DFT results

Calculations on AuTh [No. 63] (under biaxial strain of +1.5% in the (001) plane) with r²SCAN yield a DOS near E$_F$ (about ±0.2 eV) of 1.043 states/eV per atom, a Fermi velocity averaged over the Fermi surface of 3.454 10⁵ m/s, an E$_{strain}$ of 3.892 meV per atom and an average of the two in-plane principal stresses (tension taken as positive) of 1.543 GPa.
With HSE06@PBE, we obtain for MoSeTe [No. 38] a calculated band gap E$_g$ of 1.09 eV.
Calculations on TiMoCSn [Pmm2] (at 3 GPa) with GGA-PBEsol yield a calculated band gap E$_g$ of 0.00 eV.
Measurements on unstrained CrB4 (Immm) find a volume of 7.48 Å³/atom (293 K, diffraction). Calculations on CrB4 [Immm] (+2% biaxial strain in the (010) plane) with PET-OMAD-S (machine-learned potential) yield a mean atomic volume of 7.5 Å³ per atom.
With rev-vdW-DF2, we obtain for BNNiP [No. 187] (under biaxial strain of -1.2% in the (0001) plane) an out-of-plane strain normal to (0001) of 1.165 %.
With HSE06@PBE, we obtain for a sheet of InTeI a calculated smallest direct gap of 2.739 eV.
With MACE-MPA-0 (machine-learned potential), we obtain for AlGaLu$_2$OS$_5$ [No. 8] (remark: without LO-TO splitting) an ω$_{max}$(Γ) of 521 cm-1.
Calculations on AlBiFe2O6 [R3] (+1.5% uniaxial strain along [0001]) with MACE-MPA-0 (machine-learned potential) yield an E$_{strain}$ of 1.375 meV per atom and a uniaxial stress (tension positive) of 2.505 GPa.
With PET-MAD-S 1.6 (machine-learned potential), we obtain for CMoSiTi [No. 160] an E$_{form}$ of -0.52 eV/atom.
With GGA-PBEsol, we obtain for MgSe$_2$Zn [No. 8] (-2.4% uniaxial strain parallel to [001]) a mean atomic volume of 24.1 Å³ per atom.
With PBE0@PBE, we obtain for Br$_2$Ca$_4$NSb [No. 119] a calculated smallest direct gap of 3.164 eV.
In the lab, Nb2O5 (H, P2/m) shows a highest zone-centre phonon of 995 cm⁻¹ (298 K). With GGA-PBE, we obtain for Nb2O5 [Cmmm] (remark: doubtful; without LO-TO splitting) an ω$_{max}$(Γ) of 782 cm-1.